Formula	Space group	Case	Method	Remark	Result	expt.
InAsS	Pnma, No. 62	-	HSE06	-	computed band gap Eg 1.6 eV	-
YBO3	Cmcm, No. 63	temperature: 300, mass of: Y, mass: 45.0	Boltzmann equation in PET-MAD, on a structure that the potential relaxed and DFT didn't, with Y's mass set to 45	-	direction-averaged lattice thermal conductivity κ_lat at room temperature from the phonon BTE with a machine learning potential and one element's atomic mass altered 8.90 W/(m K); κL along the highest-κL direction with one element's mass modified (BTE, MLIP, 300 K) 10.57 W/(m K); lattice thermal conductivity along the least conductive direction at room temperature (BTE, machine-learned potential, atomic mass of one element changed) 7.34 W/(m K); κL,max/κL,min at room temperature with the mass of one element altered (MLIP, BTE) 1.44; isotopically pure κ_lat at room temperature (orientational average, phonon BTE, machine-learned force field, mass substitution on one element) 8.93 W/(m K); mean relative phonon linewidth at room temperature (BTE, machine-learning potential, one element's mass changed) 1.50 %	-
Hf2Co2SnSb	P-4m2, No. 115	-	r²SCAN	-	shear modulus of elasticity 64 GPa; Young's modulus E 166 GPa	-
AlZr3N2	P63/mmc, No. 194	-	r²SCAN	-	formation energy -1.4 eV atom⁻¹	-
PbAs2Te4	C2/c, No. 15	carriers: holes, per-atom: 0.05	r²SCAN	-	superconducting Tc at 0.05 holes/atom (r2SCAN) 3.6 K; Tc (anisotropic, r2SCAN, 0.05 holes/atom) 4.0 K; e-ph coupling parameter for 0.05 doped holes per atom using the r²SCAN functional 0.78; r2SCAN ωln for hole doping of 0.05 per atom 7.6 meV	-
Ag2ZnSiO4	C2221, No. 20	-	r²SCAN	-	average volume per atom 13 Å^3/atom	Ag2ZnSiO4 (Pc): volume 12.98 Å³/atom (diffraction)
(001)-oriented HgGeS surface	P21/m, No. 11	-	r2SCAN+rVV10	-	specific surface energy 0.3 J/m2	-
Be3Si2O7	R32	-	r²SCAN	-	density 2.49 g/cm³; E_compound − E_competing phases 148 meV atom⁻¹; cohesive energy Ec 6.25 eV atom⁻¹	-
CaAl2Si2-type BaCd2As2	-	-	r2SCAN+rVV10	-	magnetic moment 0.0 μB per atom	-
YbNiSi2	Cmcm, No. 63	-	r²SCAN	-	phonon-limited resistivity along the most conductive direction at room temperature 16.45 μΩ·cm; resistivity anisotropy ρ_max/ρ_min 2.16; phonon-limited resistivity at 77 K from the Ziman formula (r2SCAN) 3.11 μΩ·cm; r2SCAN relative temperature coefficient of the electron-phonon resistivity, d(ln ρ)/dT, at room temperature 0.376 % per K; τ_Drude (300 K, r2SCAN) 12.6 fs; r2SCAN plasma frequency 4.26 eV	-
RbTlCdS3	Cc, No. 9	-	r2SCAN+rVV10	-	density 4.83 g/cm³; E_compound − E_competing phases -6 meV atom⁻¹; cohesive energy Ec 3.09 eV atom⁻¹	-
cubic PbZrO3	Pm-3m	-	r2SCANh	-	optical dielectric constant 5.80; lowest optical phonon frequency ω_opt(Γ) -136 cm⁻¹; maximum phonon frequency ω_max at Γ (with NAC) 702 cm⁻¹	PbZrO3 (Pbam): electronic permittivity 4.8
Mg4VO5	R-3m, No. 166	temperature: 300	HSE06	without scattering by spins	lattice thermal conductivity (LTC) along the highest-LTC direction, HSE06-BTE, 300 K 30.04 W/(m K); mean phonon thermal conductivity κph at room temperature for isotopically pure material (Boltzmann transport, HSE06) 27.57 W/(m K); κL along a at room temperature (HSE06, BTE) 30.04 W/(m K); κL along b at room temperature (BTE, HSE06) 30.04 W/(m K); lattice part of the thermal conductivity parallel to c at room temperature (Boltzmann transport theory, HSE06 hybrid DFT) 16.10 W/(m K)	-
Se9S	P3121	(10-11) surface	r2SCAN+rVV10	may be polar	specific surface energy 0.2 J/m2	-
LiPdSn	P63/mmc	-	r²SCAN	-	formation energy -0.6 eV atom⁻¹	-
NF3	P63mc	(20-23) surface	r2SCAN+rVV10	-	specific surface energy 0.1 J/m2	-
NaDy3Mn4B16	Pm, No. 6	-	r²SCAN	-	shear modulus of elasticity 190 GPa; Young's modulus E 429 GPa	-
CuPd3O4	Pnnm, No. 58	temperature: 300	Boltzmann equation in PET-MAD, on a structure that the potential relaxed and DFT didn't	-	Tr(κL)/3 at room temperature (BTE, ML interatomic potential) 35.03 W/(m K); largest eigenvalue of the κl tensor at room temperature (MLIP + BTE) 38.69 W/(m K); Boltzmann-transport lattice thermal conductivity κl along the poorest-conducting direction at room temperature from a machine-learned force field 32.10 W/(m K); max-to-min anisotropy ratio of the phonon thermal conductivity at room temperature from BTE calculations with a machine-learned force field 1.21; isotopically pure mean κL at room temperature (MLIP, BTE) 37.19 W/(m K); average phonon linewidth-to-frequency ratio at room temperature from the Boltzmann transport equation with a machine-learned interatomic potential 0.70 %	-
Hf5Al3N	P63/mcm	(21-32) surface	r²SCAN	-	specific surface energy 2.1 J/m2	-
cubic CaHfF6	-	-	r2SCAN+rVV10	-	formation energy -4.1 eV atom⁻¹	-
TlBi2Te3	P-3m1, No. 164	-	r2SCAN+rVV10	-	plasma frequency along the a axis 4.35 eV; ωp,b 4.35 eV; plasma frequency for light polarized along c 2.72 eV; highest Drude plasma frequency along any direction 4.35 eV	-
CsPrZnSeS2	Cmcm, No. 63	-	r2SCAN+rVV10	-	density 4.40 g/cm³; E_compound − E_competing phases 17 meV atom⁻¹	-
Sc8O7N	R-3m, No. 166	-	r²SCAN	-	formation energy -3.0 eV atom⁻¹	-
CrZrV2O6	R3, No. 146	-	hybrid HSE06, quasi-harmonic to first order	-	HSE06 direction-averaged linear CTE at room temperature 5.4 10⁻⁶/K; HSE06 average coefficient of linear thermal expansion between 300 and 1000 K 6.9 10⁻⁶/K; thermodynamic Grüneisen parameter at room temperature calculated with the HSE06 hybrid functional 1.10; thermal pressure coefficient γV at room temperature calculated with HSE06 3.18 MPa/K	-